When tetragonal Ge2SiC (P-4m2) (uniaxially strained by -3% along [001]) is calculated with r²SCAN, the volume is 16.2 A^3/atom.
We ran GGA-PBEsol on Li5Zn2 (R-3m) and found that its volume is 15.5 A^3/atom.
We ran LDA on BN (P-6m2) (at 3 GPa) and found that its volume is 8.0 A^3/atom. When BN (F-43m) at ambient pressure is measured, the volume is 5.91 Å³/atom (diffraction).
We ran r²SCAN on Rh and found that its volume is 13.9 A^3/atom. As measured, it has a volume of 13.75 Å³/atom (diffraction).
We ran GGA-PBEsol on rhombohedral ZnSiN2 (R3m) ((11-20) in-plane biaxial strain of +1.5%) and found that its volume is 10.6 A^3/atom.
We ran GGA-PBEsol on cubic NaLi3S2 (Pn-3m) and found that its volume is 17.5 A^3/atom.
We ran r²SCAN on rock-salt BaSe (Fm-3m) and found that its volume is 37.0 A^3/atom. Experimentally, it has a volume of 35.94 Å³/atom (diffraction).
When hexagonal ZnSe (P6_3/mmc) is calculated with GGA-PBEsol, the volume is 18.5 A^3/atom. In the lab, ZnSe (F-43m) shows a volume of 22.55 Å³/atom (diffraction).